Computed values

As measured, CoSe2 (Pa-3) has a volume of 16.76 Å³/atom (diffraction). DFT-LDA gives 1T-cobalt diselenide an atomic volume of 16.5 A^3/atom.

SevenNet-0 (machine-learned potential) predicts that Ni₃MgCaO₈ in Cm, no. 8 has an atomic volume of 10.8 A^3/atom.

PET-OMat-S (machine-learned potential) predicts that Ru2CoAl2 in I4/mmm has an atomic volume of 13.5 A^3/atom.

PET-OMat-S (machine-learned potential) gives NbTaB₂ in P4/mmm, no. 123 an atomic volume of 12.3 A^3/atom.

GFN1-xTB (tight binding) predicts that Sn₂SiGe in P6₃mc, no. 186 has an atomic volume of 27.8 A^3/atom.

SevenNet-0 (machine-learned potential) gives Ba4In4As3P in Pm an atomic volume of 32.9 A^3/atom.

r2SCAN meta-GGA predicts that Pd2AuCuSn4 in P-3m1 has an atomic volume of 20.3 A^3/atom.

PET-OMAD-S (machine-learned potential) gives Y3IrPd2Al3 in P-62m an atomic volume of 19.2 A^3/atom.

DFT (PBEsol) predicts that Ga₂NiCoIr₂Hf₂ in P4̄m2, no. 115 has an atomic volume of 14.6 A^3/atom.

SevenNet-0 (machine-learned potential) predicts that Au₅Pd₆Fe in Cmmm, no. 65 has an atomic volume of 16.3 A^3/atom.

Experiment gives TiPo (P63/mmc) a volume of 22.66 Å³/atom (diffraction). DFT (PBEsol) gives TiPo in P6₃/mmc, no. 194 an atomic volume of 22.6 A^3/atom.

PET-OMat-S (machine-learned potential) gives Ca4FeNi2C5 in C2/m (remark: not the ground state) an atomic volume of 15.9 A^3/atom.